First-principles data

orthorhombic HfNb₃CN₂ in Imm2, No. 44
functional: PBEsol
mean atomic volume: 12 Å³ per atom

triclinic Ge₄RuP₄ in P1, No. 1
functional: HSE06
mean atomic volume: 18 Å³ per atom

Ga2AlAs3 in P3m1, at 4 GPa
functional: GFN1-xTB (tight binding)
mean atomic volume: 22 Å³ per atom

orthorhombic MgHg₂Se₃ in Cmc2₁, No. 36
functional: LDA
mean atomic volume: 27 Å³ per atom

trigonal RbFeO₆Cl in P312, No. 149
functional: LDA+U
mean atomic volume: 13 Å³ per atom

hexagonal La₂O₃
functional: SCAN
mean atomic volume: 16 Å³ per atom
lab value: La2O3 (Ia-3): volume 18.62 Å³/atom (diffraction)

rhombohedral ordered Mg₀.₅Zn₀.₅Se in R3m, No. 160, (0001)-plane biaxial strain: -1.2%
functional: PBEsol+U
mean atomic volume: 23 Å³ per atom

tetragonal AgIr₇ in P4/mmm, No. 123
functional: GFN1-xTB (tight binding)
mean atomic volume: 16 Å³ per atom

hexagonal ordered BaZnSi₀.₅Ge₀.₅ in P-6m2, No. 187
functional: LDA
mean atomic volume: 25 Å³ per atom

tetragonal Sc₂S in P4/nmm, No. 129
functional: r2SCAN
mean atomic volume: 21 Å³ per atom

triclinic SrCu₂SiS₃Se in P1, No. 1, (001)-plane biaxial strain: -0.8%
functional: PBEsol
mean atomic volume: 20 Å³ per atom

PtO2 in Pa-3
functional: r2SCAN
mean atomic volume: 10 Å³ per atom

orthorhombic W₂Cr₃Mo in Amm2, No. 38
functional: MACE-MPA-0 (machine-learned potential)
mean atomic volume: 14 Å³ per atom

tetragonal Cu₃SbTe₄ in I-42m, No. 121
functional: r2SCAN
mean atomic volume: 28 Å³ per atom

orthorhombic Sn₂Ge₄SiC in Fmm2, No. 42
functional: r2SCAN
mean atomic volume: 22 Å³ per atom

tetragonal YOBr in P4/nmm, No. 129
functional: SevenNet-0 (machine-learned potential)
remark: doubtful: it relaxed to a cell whose proportions differ from the given one's by over 8%
mean atomic volume: 23 Å³ per atom

trigonal KAgZrF₆ in P312, No. 149, at a pressure of 20 GPa
functional: SCAN+rVV10
mean atomic volume: 12 Å³ per atom

tetragonal ScZrSi₂Bi₂ in P4mm, No. 99
functional: PET-MAD-S 1.6 (machine-learned potential)
mean atomic volume: 22 Å³ per atom

tetragonal AlLaZnIn₂ in I4mm, No. 107
functional: r2SCAN
mean atomic volume: 23 Å³ per atom

orthorhombic PbSnF₄ in Amm2, No. 38
functional: SevenNet-0 (machine-learned potential)
mean atomic volume: 18 Å³ per atom

Y2ScAg3 in P4/mmm
functional: r2SCAN
mean atomic volume: 22 Å³ per atom

hexagonal TaNiGe in P-6m2, No. 187
functional: r2SCAN
mean atomic volume: 14 Å³ per atom

triclinic KBr₃ in P-1, No. 2
functional: r2SCAN+SOC
mean atomic volume: 38 Å³ per atom

Ra4TeSeF4 in Cmmm
functional: r2SCAN+rVV10
mean atomic volume: 27 Å³ per atom

trigonal ScAl₅N₆ in P3m1, No. 156, (0001)-plane biaxial strain: +1.5%
functional: PBEsol
mean atomic volume: 11 Å³ per atom

Heusler TiCu₂Al, +3% axial strain in the [110] direction
functional: vdW-DF2
mean atomic volume: 15 Å³ per atom
lab value: unstrained TiCu2Al (Fm-3m): volume 13.66 Å³/atom (diffraction)

triclinic ordered Zn₀.₇₅Cd₀.₂₅S₀.₂₅Se₀.₅Te₀.₂₅ in P1, No. 1
functional: PBEsol
mean atomic volume: 24 Å³ per atom

Pd5Pb in R32
functional: r2SCAN+SOC
mean atomic volume: 16 Å³ per atom

tetragonal Sr₂NbO₄ in I4/mmm, No. 139, +2% axial strain in the [110] direction
functional: HSEsol
mean atomic volume: 14 Å³ per atom

orthorhombic HfAu₄Si in Cmmm, No. 65
functional: r2SCAN
mean atomic volume: 18 Å³ per atom

monoclinic Al₃InGa₂As₂P₄ in C2, No. 5
functional: PBEsol
mean atomic volume: 22 Å³ per atom

monoclinic ordered Ge₀.₂Si₀.₈ in C2/m, No. 12
functional: r2SCAN
mean atomic volume: 21 Å³ per atom